compound; space group; measured; theory; remark; formation energy per atom [eV/atom]
Pd₅CuSn₆; P3̄m1; -; DFT-LDA; -; -0.48
NbMnSi; P6̄2m; -; vdW-DF-cx; doubtful: it includes the strain energy of another functional's geometry; -0.58
Al₆N₅Sb; P3m1; -; DFT-LDA; doubtful: it includes the strain energy of another functional's geometry; -1.38
Fe₃Co₂Ni; Cmmm; -; GGA-PBEsol; doubtful: it includes the strain energy of another functional's geometry; 0.03
ScInO₃; R32; -; GGA-PBE; doubtful: it includes the strain energy of another functional's geometry; -2.51
Rb₄SnO₄; P1̄; -; revPBE; doubtful: it includes the strain energy of another functional's geometry; -1.32
Ag₂VNbO₆; R3; -; optB88-vdW; doubtful: it includes the strain energy of another functional's geometry; -1.97
FeMn2CGa; P4/mmm; -; PET-OMat-S (machine-learned potential); -; -0.15
hR6-CaSi₂; -; formation enthalpy -113.4 kJ/mol, or -0.3918 eV/atom (6-layer polytype, powder, 298 K, Knudsen effusion mass spectrometry and microbalance); r2SCAN+D4; doubtful: it includes the strain energy of another functional's geometry; -0.42
Pd₃Pt₂NiGe₃; Pm; -; GGA-PBEsol; -; -0.49
Ir₃VO₆; R3; -; GGA-PBEsol; -; -0.85
LuCuPF; R3m; -; GGA-PBE; -; -1.70
WMoSi4; P4/mmm; -; GGA-PBEsol; -; -0.52
calcite-type TiBO3; R-3c; -; r²SCAN; -; -2.87
ZrO₂; Pca2₁; ZrO2 (baddeleyite, P21/c): formation enthalpy -3.732 eV/atom; r²SCAN; -; -3.79
HfTiNbN₃; Cmmm; -; MACE-MPA-0 (machine-learned potential); -; -1.51
MgGeN₂; P6̄m2; -; WC; doubtful: it includes the strain energy of another functional's geometry; -0.39
L10 TiGa; -; -; DFT-LDA; -; -0.56
ordered Sn₂.₅Ge₀.₅C₂; R3m; -; r2SCAN+rVV10; doubtful: it includes the strain energy of another functional's geometry; 1.04
ordered WS₀.₅Se₁.₅; P3m1; -; rev-vdW-DF2; -; -0.65
LaYTa₂O₈; C2; -; revPBE; doubtful: it includes the strain energy of another functional's geometry; -3.18
GeAs₂S₂Te₂; Imm2; -; MACE-MPA-0 (machine-learned potential); -; 0.01
LiPd4HgAl2; R-3m; -; GGA-PBEsol; -; -0.65
La₂Au₄GaSb; R3̄m; -; GGA-PBEsol; -; -0.67
TaNb3VN5; Cm; -; r²SCAN; -; -1.35
ScAlN2; C2/m; -; PET-MAD-S 1.6 (machine-learned potential); -; -1.73
Ba₃WS₆; Fm3̄m; -; r²SCAN; -; -1.48
La2Au2MgSn; P3m1; -; PET-OMat-S (machine-learned potential); -; -0.71
Ca₂SbF; R3̄m; -; GGA-PBE; -; -1.75
AuBiCl₄; C2/m; -; RPBE; doubtful: it includes the strain energy of another functional's geometry; -0.57
Sc₂SeTe₂; R3m; -; MACE-MPA-0+D3(BJ) (machine-learned potential); -; -1.33
CdGeO₂Br₂; Pmm2; -; DFT-LDA; -; -1.21